Calculated properties

Crystal & Space group & Method & Cell volume per atom [Å³ per atom] & expt. \\
\hline
SmPd2Al3 & P6/mmm & B3LYP & 18.4 & volume = 17.76 Å³/atom (diffraction) \\
orthorhombic osmium diantimonide & Pnnm, no. 58 & BEEF-vdW & 22.4 & volume = 21.26 Å³/atom (diffraction) \\